{"compound": "barium digermanide", "space_group": "#191", "method": "GGA-PBEsol", "atomic volume [Å^3/atom]": 27, "observed": "BaGe2 (I41/amd): volume = 27.76 Å³/atom (diffraction)"}
{"compound": "MnCo2B4", "space_group": "#71", "system": "↑↓↑↓ spin order", "method": "r²SCAN", "remark": "doubtful", "atomic volume [Å^3/atom]": 8}
{"compound": "Rb2LiI3Br6", "space_group": "C2/m", "method": "GGA-PBEsol", "atomic volume [Å^3/atom]": 38}
{"compound": "LaLiCu2Ni2", "space_group": "#164", "system": "(10-10) in-plane biaxial strain of -1%", "method": "GGA-PBEsol", "atomic volume [Å^3/atom]": 15}
{"compound": "YP", "space_group": "Cmcm", "method": "WC", "atomic volume [Å^3/atom]": 21, "observed": "YP (Fm-3m): volume = 22.69 Å³/atom (diffraction)"}
{"compound": "Ca3Au2AgTl3", "space_group": "P-62m", "system": "+1.5% biaxial strain in the (0001) plane", "method": "r²SCAN", "atomic volume [Å^3/atom]": 25}
{"compound": "alpha-molybdenum monoboride", "system": "[001] axis strained uniaxially by -4.5%", "method": "r2SCAN+D3(BJ)", "atomic volume [Å^3/atom]": 10, "observed": "unstrained MoB (I41/amd): volume = 10.23 Å³/atom (diffraction)"}
{"compound": "Zr2Ti2CN3", "space_group": "#160", "method": "CHGNet 0.3.0 (machine-learned potential)", "atomic volume [Å^3/atom]": 11}